Computed values

Al2 N4 Sn1 Zn1 [Pm, monoclinic] / WC / calculated smallest direct gap 0.782 eV
CsCl-type CsAu [Pm-3m] / PBE+D4 / calculated smallest direct gap 1.578 eV
O8 Ti1 Zr3 [Pmm2, orthorhombic] / HSE06+D3(BJ) / calculated smallest direct gap 4.336 eV
Sn5S2SeTe2 [I4mm], on the lattice of Pb5S2SeTe2 / optB88-vdW / calculated smallest direct gap 0.507 eV
O1 S3 Zn4 [Cm, monoclinic], biaxially strained by +2.4% in the (010) plane / GW (G₀W₀@PBE) / calculated smallest direct gap 1.505 eV
Ag1 F4 Li1 [P21/c, monoclinic], +3% strain applied along the [100] axis / DFT (PBEsol) / calculated smallest direct gap 1.648 eV
Sc2InN3 [P-3m1], -2.4% biaxial strain in the (0001) plane / r2SCAN meta-GGA / calculated smallest direct gap 2.349 eV
As3 Ga5 P2 [Cm, monoclinic] / HSE06@PBE / calculated smallest direct gap 1.809 eV [measured: GaAs0.6P0.4 (alloy, F-43m): band gap 1.91 eV (300 K)]
Mo2 S3 Se1 [P3m1, trigonal] / rev-vdW-DF2 / calculated smallest direct gap 1.330 eV
O7 Sc2 Ti2 [C2/m, monoclinic], biaxially strained by +1.5% in the (010) plane / WC / calculated smallest direct gap 3.830 eV
As1 Ca1 F1 Zn1 [P-6m2, hexagonal], P = 6 GPa / DFT-LDA / calculated smallest direct gap 1.642 eV
Hf1 O4 Zr1 [I-4m2, tetragonal], +3% biaxial strain in (001), no Poisson relaxation / r2SCAN meta-GGA / calculated smallest direct gap 4.583 eV
cadmium(II) telluride (CdTe) / DFT-LDA / calculated smallest direct gap 0.489 eV [measured: band gap 1.45 eV (298 K)]
F3 La2 N3 Y2 [Pm, monoclinic] / HSE06@PBE / calculated smallest direct gap 3.450 eV
Al1 As2 Ga1 [P3m1, trigonal] / HSE06@PBE / calculated smallest direct gap 1.453 eV
digallium pentatelluride (Ga2Te5) [I4/m, tetragonal] / HSE06 hybrid DFT / calculated smallest direct gap 1.326 eV [measured: Ga2Te5 (I4/m): smallest direct gap 1.36 eV (film, optical absorption corrected for scattering)]